Computed values

r2SCAN+SOC run on Y6Rh5Cu(010) slab in Cmmm, no. 65, d_slab = 14.3 Å finished: calculated band gap = 0.00 eV
WC run on CZTSe in Fmm2, no. 42 finished: calculated band gap = 0.00 eV [measured: Cu2ZnSnSe4 (tetragonal, I-4): band gap 1.0 eV]
r2SCAN+SOC run on Pt4Ag5(100) slab in I4/mmm, no. 139, d_slab = 8.5 Å finished: calculated band gap = 0.00 eV
HSE06 run on CsAgSnCl6(11-20) slab in P312, no. 149, d_slab = 6.8 Å finished: calculated band gap = 2.89 eV
HSE06 run on Ti6C2O in P42/mnm, (001) surface, 18.3 Å film finished: calculated band gap = 0.00 eV
HSEsol run on Hg2ZnSTe2(11-20) slab in P3m1, no. 156, d_slab = 4.4 Å finished: calculated band gap = 2.31 eV
PBEsol run on Fe5Ni6Ge in Immm, no. 71 finished: calculated band gap = 0.00 eV
r2SCAN run on CuGePSe(11-20) slab in R3m, no. 160, d_slab = 5.8 Å finished: calculated band gap = 0.00 eV
HSE06 run on Lu6PS4 in Cmcm, no. 63 finished: calculated band gap = 0.00 eV
HSE06 run on Ba7Sb4O in C2/m finished: calculated band gap = 1.59 eV
HSE06 run on In5NP3As(11-20) slab in R3m, no. 160, d_slab = 6.1 Å finished: calculated band gap = 1.45 eV
optB86b-vdW run on Co2MoSi3(11-20) slab in R3m, no. 160, d_slab = 9.5 Å finished: calculated band gap = 0.00 eV
r2SCAN run on MgLa2Al(110) slab in P4/mmm, no. 123, d_slab = 10.7 Å finished: calculated band gap = 0.00 eV
BEEF-vdW run on Y4RuCu3 in P4/mmm, no. 123 finished: calculated band gap = 0.00 eV
HSE06 run on LiAlSi2O6 in C2/c, (001) surface, 7.4 Å film finished: calculated band gap = 4.84 eV
rev-vdW-DF2 run on vanadium ditelluride in R3m, no. 160, sheet, N = 3 layers finished: calculated band gap = 0.00 eV
HSE06 run on Y4Rh2Au in R-3m, no. 166 finished: calculated band gap = 0.00 eV
HSE06 run on CoSn8 in P-62m, (10-10) surface, 20.8 Å film finished: calculated band gap = 0.00 eV
PBEsol run on BaMg2Au in Cmcm, (001) surface, 8.4 Å film finished: calculated band gap = 0.00 eV
r2SCAN run on ZnNbF6(11-20) slab in P312, no. 149, d_slab = 7.5 Å finished: calculated band gap = 0.00 eV
r2SCAN+D3(BJ) run on Cu2TeCl6 in R-3, no. 148 finished: calculated band gap = 1.67 eV
HISS run on TiNbO4(110) slab in I4_1md, no. 109, d_slab = 9.4 Å finished: calculated band gap = 1.33 eV
HSE06 run on CsPbTlCl6(11-20) slab in P312, no. 149, d_slab = 3.6 Å finished: calculated band gap = 3.75 eV
HSE06 run on ordered CdS0.2Te0.8(100) slab in I-4m2, no. 119, d_slab = 6.8 Å finished: calculated band gap = 1.94 eV
HSE06 run on IrSn4(100) slab in P4/nbm, no. 125, d_slab = 6.3 Å finished: calculated band gap = 0.00 eV [measured: bulk IrSn4 (I41/acd): band gap 0 eV (a metal, no gap)]
LDA run on TiWMoAl in F-43m, no. 216 finished: calculated band gap = 0.00 eV
HSE06 run on MgSiPAs in I2_12_12_1, no. 24 finished: calculated band gap = 1.91 eV
HSE06 run on Mo2Ru4CuAl(11-20) slab in R-3m, no. 166, d_slab = 4.3 Å finished: calculated band gap = 0.00 eV
HSE12s run on InGaTe3 in Cc, no. 9 finished: calculated band gap = 1.40 eV
HSE06 run on VCrRh10 in Cm, no. 8 finished: calculated band gap = 0.00 eV
optB88-vdW run on Ag2ZnSiS4 in Pmn2_1, no. 31 finished: calculated band gap = 1.46 eV [measured: Ag2ZnSiS4 (Pc): optical gap 3.28 eV (at an unstated temperature, by diffuse reflectance spectroscopy)]
r2SCAN+rVV10 run on Hf4NiSn in P4/mcc, (101) surface, 4.2 Å film finished: calculated band gap = 0.00 eV